Calculated properties

With r²SCAN, we obtain for NiSi (space group Pmmn) ([100] axis strained uniaxially by -1.5%) a D(E) averaged from about 0.2 eV below to about 0.2 eV above E$_F$ of 0.251 states/eV per atom, a ⟨v$_F$⟩ of 6.100 10⁵ m/s, a ΔE vs. the undeformed cell of 0.801 meV per atom and a stress along the uniaxial loading direction (positive for tension) of -1.310 GPa.

With GGA-PBE, we obtain for ZrNbN$_2$ (space group P4/mmm) ([100] axis strained uniaxially by -1.5%) a theoretical band gap of 0.00 eV.

With GGA-PBEsol, we obtain for Ni2AsBi (space group P-6m2) (+0.75% biaxial strain in the (0001) plane) a cell length a of 3.841 Å, a length of lattice vector c of 5.148 Å, a ρ$_{calc}$ of 10.13 g/cm^3, a ⟨d$_{NN}$⟩ of 2.466 Å, a d$_{min}$(As–first shell) of 2.514 Å and a maximum first-shell bond length around arsenic of 2.514 Å.

Calculations on SnTeO4 (space group Cmmm) with PBE+D3(BJ) yield a formation energy of -1.09 eV/atom.

Calculations on a sheet of Bi2Te3 (-1% biaxial strain in its plane) with SevenNet-l3i5 (machine-learned potential) yield a ΔE vs. the undeformed cell of 1.077 meV per atom and an average in-plane stress (tensile positive) of -0.516 N/m.

Calculations on ordered CdSe$_{0.2}$Te$_{0.8}$ (space group I4/mmm) (at a pressure of 1 GPa) with LDA yield a D(E) averaged from about 0.2 eV below to about 0.2 eV above E$_F$ of 0.432 states/eV per atom.

With r2SCAN+D3(BJ), we obtain for ReSTe (space group R3m) a cell length a of 3.273 Å, a length of lattice vector c of 20.23 Å, a ρ$_{calc}$ of 9.180 g/cm^3 and a ⟨d$_{NN}$⟩ of 2.492 Å.

Calculations on NiAs-type TiSb with GGA-PBEsol yield a volume per atom of 21.3 A^3/atom. When it is measured, the volume is 22.91 Å³/atom (diffraction).

With PET-OMAD-S (machine-learned potential), we obtain for Ge3Si2C (space group Cm) (+3% shear strain between [001] and [010]) a shear stress of 1.229 GPa.

With HSE, we obtain for MgSnZn$_2$O$_4$ (space group P3m1) a theoretical band gap of 0.78 eV.

With PET-OMat-S (machine-learned potential), we obtain for WCo$_2$ (space group P$\bar{3}$m1) a lowest optical phonon frequency at Γ (imaginary shown as negative) of 73.04 cm-1.

Calculations on Ba$_2$CuSe$_3$ (space group P$\bar{6}$) with r²SCAN yield a ρ$_{calc}$ of 4.036 g/cm^3, a ⟨d$_{NN}$⟩ of 2.606 Å, a cell length a of 7.510 Å, a length of lattice vector c of 4.845 Å and an avg. 1NN shell distance (Se site) of 2.312 Å.

With PBE+D3(BJ), we obtain for β-GaS ([1$\bar{1}$00] axis strained uniaxially by +1.5%) a ⟨ε$_⊥$⟩ of -0.308 %.

With GGA-PBEsol, we obtain for InGaSb2 (space group P3m1) a volume per atom of 31.6 A^3/atom.

Calculations on ordered Ba$_{0.5}$Sr$_{0.5}$ZrO$_3$ (space group Amm2) with HSEsol yield a theoretical band gap of 4.75 eV.

With vdW-DF, we obtain for VWS2Se2 (space group P-6m2) a D(E) averaged from about 0.2 eV below to about 0.2 eV above E$_F$ of 0.364 states/eV per atom, a near-E$_F$ spin polarization of -47.30 % and a maximum site-projected spin moment of 0.691 μ_B.